[PBEsol, harmonic] rhombohedral NaLa₂FeO₆ (space group R3̄): PBEsol highest phonon frequency ω_max = 686 cm⁻¹, largest imaginary phonon frequency from PBEsol (shown as negative, 0 if none) = 0 cm⁻¹, minimum PBEsol ω_opt at Γ (< 0 if imaginary) = 84 cm⁻¹
[r²SCAN, for one domain at 0 K] cubic Li₃VO₄ (space group P4̄3m): magnitude of the longitudinal piezoelectric coefficient d_33 along c = 0.0 pC/N
[DFT-r2SCAN] orthorhombic SnSe (space group Pnma): DOS effective mass of electrons m_de = 0.42 m_0, lightest principal electron mass = 0.15 m_0, effective electron mass m_n* in the direction of largest mass = 0.28 m_0, energy separation to the next conduction band at the CBM = 0.77 eV, valence-band DOS effective mass = 0.58 m_0, hole effective mass in the lightest direction = 0.20 m_0; vs experiment: hole mass 0.15 m_e (orthorhombic, distorted NaCl)
[DFT-HSE06] double perovskite Cs₂AgInF₆ (space group Fm3̄m): calculated band gap = 4.1 eV
[DD-r²SCANH with spin-orbit coupling] orthorhombic CsPb₂Nb₃O₁₀ (space group Pmc2₁): minimum direct energy gap less the fundamental gap with the dielectric-dependent hybrid DD-r²SCANH = 0.87 eV
[DFT-HSE06] rutile MnF₂: calculated band gap = 4.8 eV; vs experiment: band gap 9.0 eV (rutile)
[PBEsol with the coupling to phonons] cubic Li₂CaAl (space group Fm3̄m): Sommerfeld coefficient = 12.46 mJ/(mol K²)
[DFT-r2SCAN] half-Heusler YPdBi (space group F-43m): ΔH_f = -1.1 eV atom⁻¹
[r²SCAN+rVV10] triclinic KSnTaS₅ (space group P1): lowest optical phonon frequency at Γ = 41 cm⁻¹, wavenumber of the highest vibrational mode at the Brillouin zone center with TO–LO splitting = 448 cm⁻¹
[r²SCAN+rVV10] rhombohedral Tl₄SrV₂O₈ (space group R3̄m): atomic volume = 17 Å^3/atom
[r²SCAN+D4] trigonal AlGeTe₃ (space group P3̄1m): atomic volume = 30 Å^3/atom
[r²SCAN+rVV10] orthorhombic PtGeTe (space group Pca2₁): atomic volume = 21 Å^3/atom
[r²SCAN+rVV10, from the Fermi surface] trigonal NaCu₄S₄ (space group P3̄m1): average plasma frequency = 2.89 eV
[r²SCANh] HgSnP2Se6 (space group P21): net magnetic moment μ = 0.0 μ_B/atom
[r²SCAN+rVV10] triclinic Ba₅SrC₁₂O₁₂N₁₂ (space group P1̄): net magnetic moment μ = 0.0 μ_B/atom
[PBEsol, with HSE06's band energies] YHSe (space group P63/mmc), carriers: holes: acoustic-phonon contribution to the hole resistivity, to the nearest 5% = 0.0 %, hole density-of-states effective mass (HSE06 bands) = 0.39 m_0
[r²SCAN, of the electrons alone, at long wavelengths] monoclinic ordered Sn₀.₅Ge₀.₅Te (space group Cm): double refraction = 0.518, index of refraction (n) = 6.280
[r²SCAN+rVV10] TlSb5S8 (space group Pc): atomic volume = 26 Å^3/atom; vs experiment: volume 25.42 Å³/atom (diffraction)
[r²SCAN+rVV10] CaCu4P2 (space group R-3m): ΔH_f = -0.5 eV atom⁻¹
[DFT-r2SCAN] fluorite-type PtGa₂ (space group Fm3̄m): atomic volume = 17 Å^3/atom; vs experiment: volume 17.21 Å³/atom (diffraction)
[Boltzmann equation in PET-MAD, on a structure that the potential relaxed and DFT didn't] Li2BeCl4 (space group R-3), temperature: 300: average lattice thermal conductivity at 300 K from the Boltzmann transport equation with a machine-learned potential = 0.61 W/mK, maximum directional lattice thermal conductivity κ_lat at T = 300 K (BTE with MLIP force constants) = 0.73 W/mK, κ_L along the lowest-κ direction at 300 K (MLIP, BTE) = 0.55 W/mK, κ_L anisotropy (max/min) at 300 K from the phonon BTE with an ML potential = 1.33, isotopically pure mean κ_L at 300 K (MLIP, BTE) = 0.61 W/mK, phonon ⟨Γ/ω⟩ at 300 K (MLIP, BTE) = 6.6 %
[DFT-r2SCAN] NaAsS2 (space group C2/c): ΔH_f = -0.7 eV atom⁻¹
[DFT-r2SCAN] orthorhombic KLaSn₂O₆ (space group Pmn2₁): maximum eigenvalue of the hole effective-mass tensor = 4.12 m_0, energy separation between the highest and second-highest valence bands at the VBM k-point = 0.02 eV, minimum energy separation to the next conduction band for states near the CBM = 2.47 eV, minimum VB1–VB2 splitting over states near the VBM = 0.00 eV, energy separation between the CBM and the opposite-spin conduction band edge = 0.00 eV, abs(E_v↑ − E_v↓) = 0.00 eV
[r²SCAN+rVV10] monoclinic ordered KI₁.₅Br₀.₅ (space group C2/m): low-frequency dielectric constant = 6
[r²SCAN+rVV10] trigonal PdPt₂S₆ (space group P3̄m1), temperature: 300: 4-phonon to total scattering rate ratio for heat-carrying modes (phonon BTE, r2SCAN, 300 K) = 5 %, phonon mean free path at 50% cumulative lattice thermal conductivity at 300 K (BTE, r2SCAN) = 178.6 nm
[DFT-r2SCAN] cubic ZrIrH₆ (space group F4̄3m): atomic volume = 9 Å^3/atom
[DFT-r2SCAN] Ca3HgN (space group Pm-3m): ΔH_f = -0.8 eV atom⁻¹
[DFT-r2SCAN] alpha-ZrNI (space group Pmmn): ε_elec from r2SCAN = 5.99
[DFT-r2SCAN] cubic OsSeS (space group P2₁3): atomic volume = 16 Å^3/atom
[DFT-r2SCAN] Ta2TcOs (space group Fm-3m): electrical resistivity at 300 K = 29 micro-ohm cm
[DFT-r2SCAN] monoclinic Na₃AlF₆ (space group P2₁/c): high-frequency dielectric constant ε_∞ = 1.84, min. optical phonon freq. = 88 cm⁻¹, wavenumber of the highest vibrational mode at the Brillouin zone center with TO–LO splitting = 683 cm⁻¹, inverse effective dielectric constant (1/ε_∞ − 1/ε_0) = 0.379
[DFT (LDA)] Li2S (space group Fm-3m): calculated density = 1.77 g/cm³; vs experiment: density 1.66 g/cm³